Calculated properties

compound, space group, case, expt., functional, result
zinc-blende SnGe, -, -, -, DFT-PBEsol, cell length a 6.116 Å; mass density 5.554 g/cm^3; average nearest-neighbour interatomic distance 2.649 Å; average bond length from Sn to its 4 closest atoms 2.649 Å
Pt2Sn2S7Se, "P3m1, trigonal", -, -, PBE+D3(BJ), cell length a 3.634 Å; unit cell dimension c 21.38 Å
GeTi2VO8, Cmm2, -, -, DFT-PBE, cell length a 6.456 Å; unit cell dimension b 6.476 Å; unit cell dimension c 5.903 Å
WTaCN, "Pmm2, orthorhombic", -, -, DFT-r2SCAN, cell length a 2.861 Å; unit cell dimension b 2.947 Å; unit cell dimension c 5.079 Å
CoPd, R-3m, -, -, DFT-PBEsol, cell length a 2.638 Å; unit cell dimension c 12.68 Å
CaF2-type Ga2Pt, -, "Co_Pt defect, substituted fraction x = 1/8", -, DFT-r2SCAN, cell length a 5.893 Å; mean distance between the dopant and its 8 nearest neighbours 2.419 Å; change in average atomic volume -2.038 %
intermetallic TiMo, "Cmmm, orthorhombic", -, -, DFT-PBE, cell length a 3.177 Å; unit cell dimension b 4.669 Å; unit cell dimension c 4.308 Å; mass density 7.476 g/cm^3; average nearest-neighbour interatomic distance 2.676 Å; min. internuclear distance 2.676 Å
RuRhO4, P21/c, "As substituting for O (next to 2 Rh and 1 Ru), 12.5% As", -, DFT-PBE, cell length a 5.583 Å; unit cell dimension b 5.192 Å; unit cell dimension c 5.553 Å; mean distance between the dopant and its 3 nearest neighbours 2.169 Å; change in average atomic volume 14.91 %
SnGe13Si2, "P3m1, trigonal", -, -, DFT-PBE, cell length a 4.077 Å; unit cell dimension c 26.78 Å
tin platinum sulfide SnPtS4, "P3m1, trigonal", "Cr_Pt defect, substituted fraction x = 1/4", -, rev-vdW-DF2, cell length a 3.613 Å; unit cell dimension c 11.00 Å; mean distance between the dopant and its 6 nearest neighbours 2.408 Å; change in average atomic volume -1.728 %
monoclinic Ag2CO3, -, -, "a = 4.852, b = 9.549, c = 3.254 Å (295 K, synchrotron X-ray powder diffraction, on the paper's own axes), density = 6070 kg/m³", DFT-PBE, cell length a 3.351 Å; unit cell dimension b 9.747 Å; unit cell dimension c 5.061 Å; mass density 5.594 g/cm^3; average nearest-neighbour interatomic distance 1.604 Å; lattice angle β of the conventional cell 98.01 °
Tl3AsSe3, "R3m, rhombohedral", "Zn_Tl defect, substituted fraction x = 1/12", -, DFT-r2SCAN, cell length a 10.01 Å; unit cell dimension c 7.318 Å; mean distance between the dopant and its 3 nearest neighbours 2.447 Å; change in average atomic volume -0.647 %